{"compound": "orthorhombic ordered In0.5Ga0.5As0.5Sb0.5", "space_group": "Pmm2", "method": "PBEsol", "volume per atom [A^3/atom]": 28.3}
{"compound": "orthorhombic WMo2 intermetallic", "space_group": "Fmmm", "method": "PBEsol", "volume per atom [A^3/atom]": 15.4}
{"compound": "YSc7In4N12", "space_group": "I4mm", "method": "r2SCAN", "volume per atom [A^3/atom]": 12.1}
{"compound": "MgSb2O6", "space_group": "C2/m", "method": "PET-OMAD-S (machine-learned potential)", "volume per atom [A^3/atom]": 12.5, "measured": "MgSb2O6 (P42/mnm): volume = 10.97 Å³/atom (diffraction)"}
{"compound": "cubic magnesium iridium silicide MgIr2Si", "space_group": "Fm-3m", "method": "PBEsol", "volume per atom [A^3/atom]": 13.3}
{"compound": "orthorhombic platinum nickel germanide PtNiGe2", "space_group": "Pmc2_1", "method": "PBE", "volume per atom [A^3/atom]": 15.2}
{"compound": "Si2CGe", "space_group": "R3m", "method": "PET-OMat-S (machine-learned potential)", "volume per atom [A^3/atom]": 16.1}
{"compound": "Mg3Al", "space_group": "P63/mmc", "method": "PET-MAD-S 1.6 (machine-learned potential)", "volume per atom [A^3/atom]": 20.5}
{"compound": "rhombohedral copper aluminum telluride", "space_group": "R-3m", "method": "PBEsol", "volume per atom [A^3/atom]": 21.7}
{"compound": "fcc elemental silver", "method": "vdW-DF-C09", "volume per atom [A^3/atom]": 16.8, "measured": "volume = 17.05 Å³/atom (293 K, diffraction)"}
{"compound": "rhombohedral cesium tin triiodide", "space_group": "R-3m", "method": "r2SCAN", "volume per atom [A^3/atom]": 48.1, "measured": "CsSnI3 (Pnma): volume = 43.59 Å³/atom (300 K, diffraction)"}
{"compound": "rhombohedral platinum palladium bismuth antimonide Pt3PdBi7Sb", "space_group": "R3", "method": "MACE-MPA-0 (machine-learned potential)", "volume per atom [A^3/atom]": 26.2}
{"compound": "trigonal MoSi3C4", "space_group": "P3m1", "method": "MACE-MPA-0 (machine-learned potential)", "volume per atom [A^3/atom]": 11.0}
{"compound": "orthorhombic ordered Zr0.25Ti0.75Si", "space_group": "Pmmm", "method": "PBE", "volume per atom [A^3/atom]": 15.6}
{"compound": "W2Se3S", "space_group": "Cm", "method": "SevenNet-0+D3(BJ) (machine-learned potential)", "volume per atom [A^3/atom]": 19.5}
{"compound": "trigonal hafnium zirconium sulfide Hf2ZrS6", "space_group": "P-31m", "method": "PBE+D3(BJ)", "volume per atom [A^3/atom]": 21.6}